Simulation summary

crystal, space group, system, method, theoretical band gap [eV], experiment
Ba5 Sr2, -, "(11-20)-oriented slab, approx. thickness: 10 Å, orientation: {110} (parent cubic basis), substitution: Ca for outermost Ba", r2SCAN meta-GGA, 0.00, -
Au2 Cu1 Sn4, "C2/m, no. 12", "(110) surface plane, t_film = 7.7 Å", HSE06 hybrid DFT, 0.00, -
Ca1 I4 Li2, "C2/m, no. 12", "(110) surface plane, t_film = 8.6 Å", DFT-LDA, 3.71, -
Ag2 Pt1 Y3, "P4/mmm, no. 123", -, DFT-LDA, 0.00, -
Ba3 Mg2, "P4/mmm, no. 123", "(101) surface plane, t_film = 16.8 Å", DFT (PBEsol), 0.00, -
Al2 Ir1 Mg4 Pt1, "P-6m2, no. 187", "(11-20) surface plane, t_film = 10.8 Å", rev-vdW-DF2, 0.00, -
B4 Mo3 V1, "Pm, no. 6", -, HISS, 0.00, -
Ba1 Pb1 Sn1 Te3, "C2/m, no. 12", -, HSE06 hybrid DFT, 1.37, -
tetragonal GdNbO4, -, "(001) surface plane, t_film = 11.0 Å", HSE06 hybrid DFT, 5.26, "GdNbO4 (C2/c): optical gap = 4.93 eV (from a fit that allows for excitons, at an unstated temperature, by diffuse reflectance, on a powder)"
ZnIn2GeN4, I-42m, "(100) surface, 9.5 Å film", HISS, 0.67, -
Cu2 Pt1, -, "(001)-oriented slab, slab thickness of about 11 Å", HSEsol, 0.00, -
Te1 Zn1, "R-3m, no. 166", "two-dimensional structure, 2-layer slab", HSE06+D3, 1.83, "bulk Te1 Zn1 (zinc blende, F-43m): band gap = 2.25 eV"